EuGd2BeO5 (P21/c): calculated and measured properties

### Volume
| source | value | notes |
|---|---|---|
| r²SCAN | 12.04 Å³/atom | calculated |
| lab | 12.01 Å³/atom | diffraction |